First-principles data

Task: estimate the LDA result for InGaAlN3 [P3m1] (remark: doubtful).
Answer: hole eff. mass (directional harmonic avg.) 0.377 m₀

Task: estimate the HSE06@PBE result for Ba3B2As4 [P212121] (+2% biaxial strain in the (010) plane, other dimensions held).
Answer: theoretical minimum direct energy gap 2.109 eV

Task: estimate the CHGNet 0.3.0+D3(BJ) (machine-learned potential) result for ZrMoO5 [Pm] (remark: without LO-TO splitting).
Answer: highest optical phonon frequency at Γ 854 cm⁻¹

Task: estimate the WC result for LiHgSnSb2 [P-4m2].
Answer: ΔE_f -0.10 eV/atom

Q: What does PBE give for LaAl₂Zn₂ [P3̄m1]?
A: The electronic density of states near the Fermi level (within about 0.2 eV) is 0.756 states/eV per atom, the direction-averaged Drude plasma frequency is 4.403 eV, the ω_p (basal plane) is 4.360 eV, the intraband plasma frequency ω_p (E ∥ c) is 4.487 eV, the direction-averaged ρλ is 12.58 10⁻¹⁶ Ω m² and the bulk resistivity × MFP, basal plane is 13.34 10⁻¹⁶ Ω m².

Q: What does PET-OMat-S (machine-learned potential) give for MnFeAs [P6̄2m] ((101̄0) plane strained biaxially by +1.5%)?
A: The cell volume per atom is 13.3 A^3/atom.
In the lab, unstrained MnFeAs (P-62m) shows a volume of 13.38 Å³/atom (diffraction).

Task: estimate the MACE-MPA-0 (machine-learned potential) result for MgO (magnesia) [R3̄m].
Answer: cell volume per atom 9.7 A^3/atom
As measured, MgO (Fm-3m) has a volume of 9.44 Å³/atom (diffraction).

Task: estimate the PBEsol result for CsCl-type CoGa (uniaxial strain ε = -1.6% along [111]).
Answer: cell volume per atom 11.5 A^3/atom
Experimentally, unstrained CoGa (Pm-3m) has a volume of 11.98 Å³/atom (diffraction).

Q: What does PET-MAD-S 1.6 (machine-learned potential) give for MgBeS₄ [P2₁/c]?
A: The cell volume per atom is 16.5 A^3/atom.

Task: estimate the MACE-MPA-0 (machine-learned potential) result for LaBi₂O₄Cl [P4/mmm] (with the lattice vectors of YBi₂O₄Cl).
Answer: Voigt–Reuss–Hill shear modulus 24.72 GPa, Hill Young's modulus E_H 67.81 GPa, elastic modulus C11 174.6 GPa, elastic modulus C12 108.0 GPa, elastic modulus C13 49.81 GPa and elastic modulus C33 95.45 GPa

Task: estimate the PBE result for MoCoSi [F4̄3m].
Answer: theoretical bandgap 0.00 eV

Q: What does revTPSS give for Na5CoSO2 [P4/mmm] (-1.5% biaxial strain in the (001) plane, other dimensions held)?
A: The maximum atom-resolved spin moment is 1.763 μ_B.

Q: What does CHGNet 0.3.0+D3(BJ) (machine-learned potential) give for Sr₂AlNbO₆ (strontium aluminum niobate) [P4/mmm] ((001) plane strained biaxially by +1.6%)?
A: The cell volume per atom is 12.5 A^3/atom.

Task: estimate the HSE06@PBE result for InNbO₄ (indium niobate) [Cmmm] ((010) plane strained biaxially by +3.6%).
Answer: theoretical minimum direct energy gap 3.819 eV

Q: What does revTPSS give for B2 cobalt aluminide (pressure: 2.5 GPa)?
A: The cell volume per atom is 11.1 A^3/atom.

Task: estimate the PBEsol result for Ni (nickel).
Answer: bulk modulus K 228 GPa
In the lab, it shows a bulk modulus of 176 GPa (fcc, commercial purity).

Q: What does PBEsol give for Na₂VCS [P6̄m2]?
A: The electronic density of states near the Fermi level (within about 0.2 eV) is 0.603 states/eV per atom, the spin polarization near the Fermi level is 27.96 % and the maximum atom-resolved spin moment is 0.834 μ_B.

Q: What does PBE+D3(BJ) give for SbVSe4 [P-6m2]?
A: The cell volume per atom is 22.3 A^3/atom.

Task: estimate the PBE result for Y₂HfGeO₇ [Cm] (pressure: 5 GPa) (remark: doubtful).
Answer: hole eff. mass (directional harmonic avg.) 8.001 m₀

Q: What does WC give for BaRu₂Sb₂S [P4/mmm]?
A: The net spin moment is 0.20 μB/atom.

Q: What does LDA give for Ge₅Si [Imm2] ((001) plane strained biaxially by -0.75%)?
A: The electron effective mass m* is 0.25 m₀.

Task: estimate the PBE result for Ag₂Sn₃ [P3̄m1].
Answer: electronic density of states near the Fermi level (within about 0.2 eV) 0.447 states/eV per atom, elastic modulus C11 53.88 GPa, elastic modulus C12 56.52 GPa, elastic modulus C13 48.36 GPa, elastic modulus C33 60.11 GPa and elastic modulus C44 1.71 GPa

Q: What does PET-MAD-S 1.6 (machine-learned potential) give for Al₄P₂AsSb [Cm]?
A: The Voigt–Reuss–Hill shear modulus is 38.11 GPa, the Hill Young's modulus E_H is 96.03 GPa, the Hill-averaged Poisson ratio is 0.260, the empirically predicted hardness H_V is 5.754 GPa, the v_L (polycrystal) is 5.986 km s⁻¹ and the transverse sound velocity v_t of the polycrystalline aggregate is 3.409 km s⁻¹.

Q: What does PET-MAD-S 1.6 (machine-learned potential) give for Si4GeSn3 [P2]?
A: The lowest zone-centre optic mode frequency (negative when imaginary) is 60.06 cm⁻¹.